We ran optB86b-vdW on trigonal Zr₂Pt₂Se₇Te (space group P3m1) (uniaxial ε_[11̄00] = +1.5%, ε⊥ = 0) and found that its theoretical band gap is 0.00 eV.
We ran SCAN on NiSi (space group Pmmn) (+2.25% shear strain between [001] and [010]) (remark: doubtful: the cell isn't fully relaxed) and found that its theoretical band gap is 0.00 eV. In the lab, unstrained NiSi (Pnma) shows a band gap of 0 eV (metallic, no gap).
We ran PBEsol+D3(BJ) on trigonal BeCd₂Te₃ (space group P3m1) (-1.2% (0001) biaxial strain) and found that its theoretical band gap is 1.08 eV.
When cubic AlN (space group F4̄3m) (+2% (001) biaxial strain, out-of-plane dimension fixed) is calculated with HSE, the theoretical band gap is 4.47 eV. In experiments on unstrained AlN (zincblende, F-43m), the band gap is 5.34 eV.
We ran HSE03 on Cu3AsS4 (space group I-42m) (+2% uniaxial strain along [100]) (remark: doubtful) and found that its theoretical band gap is 0.93 eV. Experiment gives unstrained Cu3AsS4 (I-42m) a band gap of 1.2 eV.
When LuCaPO (space group R-3m) is calculated with HSE12, the theoretical band gap is 2.70 eV.
When ZrTiAgCu (space group P4mm) is calculated with HSE, the theoretical band gap is 0.00 eV.
When LaFe2Al (space group R-3m) is calculated with HSE, the theoretical band gap is 0.00 eV.
When orthorhombic MnAlGe (space group Pnma) is calculated with HSEsol, the theoretical band gap is 1.63 eV. Measurements on MnAlGe (P4/nmm) find a band gap of 0 eV (metallic, no gap).
We ran HSE on rhombohedral Cu₄LiI₅ (space group R3̄m) and found that its theoretical band gap is 1.47 eV.
We ran GGA-PBEsol on hexagonal TiZn₃ (space group P6₃/mmc) (using the ZrZn₃ cell parameters) and found that its theoretical band gap is 0.00 eV.
When ferroelectric LiTaO₃ (-3% uniaxial strain parallel to [0001]) is calculated with HSE, the theoretical band gap is 4.95 eV. Experiment gives unstrained LiTaO3 (R3c) a band gap of 4.7 eV.
We ran HISS on tetragonal CaNiZnAl₂ (space group I4mm) (using the SrNiZnAl₂ cell parameters) and found that its theoretical band gap is 0.00 eV.
We ran r2SCAN+SOC on orthorhombic CaYIr₂Rh₂ (space group Imm2) and found that its theoretical band gap is 0.00 eV.
When trigonal Sc₃LaAl₈ (space group P3m1) is calculated with HSE, the theoretical band gap is 0.00 eV.
We ran GW (G₀W₀@PBEsol) on cubic TiNb₂Ru (space group F4̄3m) (under an applied pressure of 9 GPa) and found that its theoretical band gap is 0.00 eV.